Computed values

formula, symmetry, case, method, result, measured
CuNiY(001) surface, #63, without spin polarization, DFT (r2SCAN), surface energy per unit area 1.40 J m⁻², -
MgCu2SiSe3S, #8, arsenic at the silicon position (As_Si), "r2SCAN, against HSE06's band edges", donor energy level below the bottom of the conduction band 1.40 eV; E_A − E_V 1.34 eV; depth of the defect's deepest level from the nearer band edge 0.88 eV, -
4H-RhBaO3(11-20) surface, #194, -, DFT (r2SCAN), work function φ 4.73 eV, -
Ni3K2F8, #12, -, r2SCAN+U, elastic shear modulus 18 GPa; Young's modulus of elasticity 49 GPa, -
Sr2LaGaO5, Fmmm, -, DFT (r2SCAN), elongation of the equilibrium crystal shape 1.2; flatness of the Wulff polyhedron 1.034; largest {hkl} Wulff area fraction 40 %; average surface energy of the equilibrium crystal shape 1.02 J m⁻²; nanoparticle formation energy (size 5 nm) -2.865 eV atom⁻¹; Wadell sphericity of the Wulff polyhedron 0.94, -
LaSbSe, #62, -, DFT (r2SCAN), ρ 6.63 g/cm³; energy above the lowest-energy combination of other phases -102 meV per atom; cohesion energy 4.76 eV atom⁻¹; density of states at the Fermi level 0.01 per eV per atom, -
GaFeLa2O6, #14, "gap: HSE06, wavelength: 589, thickness: 500", r2SCAN+U with independent particles and HSE06's gap, polarization anisotropy of the absorption onset 0.04 eV; linear absorption coefficient at a wavelength of 589 nm 0.00 per μm; theoretical maximum solar cell efficiency for a film 500 nm thick 0.2 %; high-frequency dielectric constant ε_∞ in the independent-particle approximation 4.58; constringence 26.9, -
Ca7SnN6, Ibam, -, hybrid DFT (HSE06), computed direct band gap 2.20 eV, -
V2TiO4, #2, element: Li, derived from the filling of voids (a learned potential's choice of filling), specific capacity Q at full Li insertion 121 mAh/g, -
PtY4S2, #166, -, r2SCAN+rVV10, volume 24.1 Å^3/atom, -
TiFe2O5, #15, -, r2SCAN+U, volume 10.5 Å^3/atom, volume 10.43 Å³/atom (diffraction)
HfCu2Ge, #194, -, DFT (r2SCAN), ρ 10.56 g/cm³; cohesion energy 4.79 eV atom⁻¹; density of states at the Fermi level 0.15 per eV per atom, -